Simulation summary

| Crystal | Symmetry | System | Theory | Result | experiment |
|---|---|---|---|---|---|
| La2TiScO6 | P4/mmm | - | PET-OMat-S (machine-learned potential) | wavenumber of the lowest-lying optical phonon at the Brillouin zone centre (negative if imaginary) -116.7 cm⁻¹ | - |
| W2MoS6 | P3m1 | -3% biaxial strain in the (0001) plane | rVV10 | wavenumber of the lowest-lying optical phonon at the Brillouin zone centre (negative if imaginary) 19.94 cm⁻¹ | - |
| β-tin Si | - | +4.5% uniaxial strain along [110], other dimensions held | GFN1-xTB (tight binding) | wavenumber of the lowest-lying optical phonon at the Brillouin zone centre (negative if imaginary) 124.6 cm⁻¹ | - |
| ZrTiC2 | P-6m2 | - | PET-OMAD-S (machine-learned potential) | wavenumber of the lowest-lying optical phonon at the Brillouin zone centre (negative if imaginary) 249.1 cm⁻¹ | - |
| O3-NaScO2 | R-3m | +1.2% uniaxial strain along [0001] | DFT (PBE) | wavenumber of the lowest-lying optical phonon at the Brillouin zone centre (negative if imaginary) 152.5 cm⁻¹ | - |
| SrAl2ZrO6 | R32 | - | MACE-MPA-0+D3(BJ) (machine-learned potential) | wavenumber of the lowest-lying optical phonon at the Brillouin zone centre (negative if imaginary) -237.0 cm⁻¹ | - |
| In5GaN6 | R3 | - | SevenNet-l3i5 (machine-learned potential) | wavenumber of the lowest-lying optical phonon at the Brillouin zone centre (negative if imaginary) 89.25 cm⁻¹ | - |
| Ga3AlN4 | P3m1 | +1% uniaxial strain along [0001] | DFT (PBE) | wavenumber of the lowest-lying optical phonon at the Brillouin zone centre (negative if imaginary) 107.9 cm⁻¹; mean high-frequency relative permittivity 5.579; directionally averaged long-wavelength refractive index 2.362; extraordinary minus ordinary refractive index 0.047 | - |
| Na2AgInF6 | Fm-3m | - | DFT (PBEsol) | wavenumber of the lowest-lying optical phonon at the Brillouin zone centre (negative if imaginary) -131.9 cm⁻¹; extraordinary minus ordinary refractive index 0.000 | - |
| bromellite (BeO) | - | +2.4% biaxial strain in the (10-10) plane, other dimensions held | MACE-MPA-0 (machine-learned potential) | wavenumber of the lowest-lying optical phonon at the Brillouin zone centre (negative if imaginary) 300.5 cm⁻¹ | - |
| Na2MgC2O6 | R-3 | - | DFT (PBE) | wavenumber of the lowest-lying optical phonon at the Brillouin zone centre (negative if imaginary) 90.64 cm⁻¹; mean high-frequency relative permittivity 2.475; directionally averaged long-wavelength refractive index 1.573; extraordinary minus ordinary refractive index -0.166 | refractive index = 1.605 (at 589 nm, in the basal plane) |
| PbSb2O6-type CaSb2O6 | P-31m | +0.75% uniaxial strain along [1-100] | DFT (PBEsol) | wavenumber of the lowest-lying optical phonon at the Brillouin zone centre (negative if imaginary) 136.6 cm⁻¹; mean high-frequency relative permittivity 3.620; directionally averaged long-wavelength refractive index 1.903 | - |
| BaSrOTe | P4/mmm | - | MACE-MPA-0+D3(BJ) (machine-learned potential) | wavenumber of the lowest-lying optical phonon at the Brillouin zone centre (negative if imaginary) -146.3 cm⁻¹ | - |
| PbSnCl4 | R-3m | - | rev-vdW-DF2 | wavenumber of the lowest-lying optical phonon at the Brillouin zone centre (negative if imaginary) 21.43 cm⁻¹ | - |
| Sn3N4 | P31c | - | PET-OMAD-S (machine-learned potential) | wavenumber of the lowest-lying optical phonon at the Brillouin zone centre (negative if imaginary) 62.22 cm⁻¹ | - |
| AlCl3 | - | 2D sheet, +1% biaxial strain in its plane | DFT (PBEsol) | wavenumber of the lowest-lying optical phonon at the Brillouin zone centre (negative if imaginary) 105.9 cm⁻¹ | - |
| InBN2 | Pmn21 | - | MACE-MPA-0+D3(BJ) (machine-learned potential) | wavenumber of the lowest-lying optical phonon at the Brillouin zone centre (negative if imaginary) 89.13 cm⁻¹ | - |
| Fe2SSe | P-6m2 | - | MACE-MPA-0 (machine-learned potential) | wavenumber of the lowest-lying optical phonon at the Brillouin zone centre (negative if imaginary) -69.79 cm⁻¹ | - |
| BeBr2 | P3121 | - | SevenNet-l3i5 (machine-learned potential) | wavenumber of the lowest-lying optical phonon at the Brillouin zone centre (negative if imaginary) 26.98 cm⁻¹ | - |
| BiRu2AlO6 | R3 | - | PET-OMat-S (machine-learned potential) | wavenumber of the lowest-lying optical phonon at the Brillouin zone centre (negative if imaginary) 99.49 cm⁻¹ | - |
| TiMo | Cmmm | - | PET-OMAD-S (machine-learned potential) | wavenumber of the lowest-lying optical phonon at the Brillouin zone centre (negative if imaginary) 175.2 cm⁻¹ | - |
| 2H-AlN | - | - | DFT (r2SCAN) | wavenumber of the lowest-lying optical phonon at the Brillouin zone centre (negative if imaginary) 250.1 cm⁻¹ | - |
| BPS4 | I222 | +1.2% biaxial strain in the (001) plane | PBEsol+D3 | wavenumber of the lowest-lying optical phonon at the Brillouin zone centre (negative if imaginary) 93.59 cm⁻¹ | - |
| Sn3Si5 | P-43m | - | GFN1-xTB (tight binding) | wavenumber of the lowest-lying optical phonon at the Brillouin zone centre (negative if imaginary) 28.91 cm⁻¹ | - |
| CoGe | P2_13 | on the lattice of CoSi | PET-MAD-S 1.6 (machine-learned potential) | wavenumber of the lowest-lying optical phonon at the Brillouin zone centre (negative if imaginary) 177.7 cm⁻¹ | - |
| TaS2 | - | 2D sheet | DFT (r2SCAN) | wavenumber of the lowest-lying optical phonon at the Brillouin zone centre (negative if imaginary) 223.2 cm⁻¹ | - |
| CdZnSeTe | P3m1 | -0.8% uniaxial strain along [11-20] | SevenNet-0 (machine-learned potential) | wavenumber of the lowest-lying optical phonon at the Brillouin zone centre (negative if imaginary) 39.76 cm⁻¹ | - |
| Ga4TeSe2S | P3m1 | - | MACE-MPA-0+D3(BJ) (machine-learned potential) | wavenumber of the lowest-lying optical phonon at the Brillouin zone centre (negative if imaginary) 22.90 cm⁻¹ | - |
| RuMoS5 | I4mm | - | PET-OMat-S (machine-learned potential) | wavenumber of the lowest-lying optical phonon at the Brillouin zone centre (negative if imaginary) -137.9 cm⁻¹ | - |
| In4PAs3 | P-43m | - | PET-OMat-S (machine-learned potential) | wavenumber of the lowest-lying optical phonon at the Brillouin zone centre (negative if imaginary) 54.61 cm⁻¹ | - |
| CuInSSe | Pmm2 | - | DFT (PBEsol) | wavenumber of the lowest-lying optical phonon at the Brillouin zone centre (negative if imaginary) 53.01 cm⁻¹ | - |
| MoZr2N3 | P-3m1 | - | PET-OMat-S (machine-learned potential) | wavenumber of the lowest-lying optical phonon at the Brillouin zone centre (negative if imaginary) 134.1 cm⁻¹ | - |